DFT results

crystal  space group  system  method  remark  result  measured
molybdenum disulphide (MoS2)  -  two-dimensional (2D) nanosheet, double layer, interlayer rotation 180°, S at the Mo top site  HSEsol  -  ionization energy 5.9 eV  -
GaCBr  -  two-dimensional (2D) nanosheet  PET-OMat-S (machine-learned potential)  doubtful: it includes the strain energy of another functional's geometry  E_form 0.0 eV/atom  -
AlScGa2As4  Pc, #7  SL with (m, n) = (2, 2)  DFT-PBE  -  average distance between Al and its 4 nearest neighbours 2.482 angstrom; average distance between Sc and its 4 nearest neighbours 2.625 angstrom  -
BiSbSTe2  -  two-dimensional (2D) nanosheet, bilayer, 0° twist, Te atop Sb  HSE06@PBE  doubtful  electron affinity 4.1 eV  -
Al2PSb  R3m  -  DFT-PBE  -  D_calc 3.395 g/cm^3; mean nearest-neighbour distance 2.468 angstrom; unit cell dimension a 4.142 angstrom; c-axis lattice parameter 20.42 angstrom; average distance between Al and its 4 nearest neighbours 2.546 angstrom  -
chalcopyrite silver indium selenide  I-42d, #122  -  SevenNet-0 (machine-learned potential)  -  E_form -0.4 eV/atom  formation enthalpy -241.8 kJ/mol
Pt2GeSi  Pmn21, #31  -  DFT-PBE  -  unit cell dimension a 3.665 angstrom; lattice parameter b 5.804 angstrom; c-axis lattice parameter 6.059 angstrom; D_calc 12.65 g/cm^3; mean nearest-neighbour distance 2.480 angstrom; average distance between Pt and its 10 nearest neighbours 2.738 angstrom  -
PtSSe  -  two-dimensional (2D) nanosheet, bilayer, 0° twist, Se atop S  DFT (LDA)  doubtful  ionization energy 6.4 eV  -
SnTa2SiC4  P3m1, #156  SL with (m, n) = (1, 1)  PET-MAD-S 1.6 (machine-learned potential)  -  bulk modulus B0 180 GPa  -
CsAlF4  I-4m2  -  PET-MAD-S 1.6 (machine-learned potential)  -  mean atomic volume 19 Å³ per atom  CsAlF4 (P-62m): volume 16.12 Å³/atom (diffraction)
TaVO4  I-4m2, #119  -  PBE+U  -  maximum spin magnetic moment on a single atom 1.865 Bohr magnetons  -
HfSeTe  -  two-dimensional (2D) nanosheet  PBE+D3(BJ)  -  WF 4.8 eV  -
W4AlTi  Cmmm, #65  SL with (m, n) = (1, 1)  EAM (force field)  -  mean atomic volume 17 Å³ per atom  -
ZrHfN2  P-6m2, #187  -  DFT-PBEsol  -  E_form -1.9 eV/atom  -
gallium selenide (GaSe)  -  two-dimensional (2D) nanosheet, bilayer, 0° twist, Se atop Ga  DFT-r2SCAN  -  electron affinity 3.8 eV  -
Ni2Pd2Pt2CoFe  Pmmm, #47  SL with (m, n) = (1, 1)  DFT-PBE  -  D_calc 12.80 g/cm^3; mean nearest-neighbour distance 2.646 angstrom; unit cell dimension a 3.648 angstrom; lattice parameter b 3.834 angstrom; c-axis lattice parameter 7.745 angstrom; average distance between Fe and its 12 nearest neighbours 2.680 angstrom  -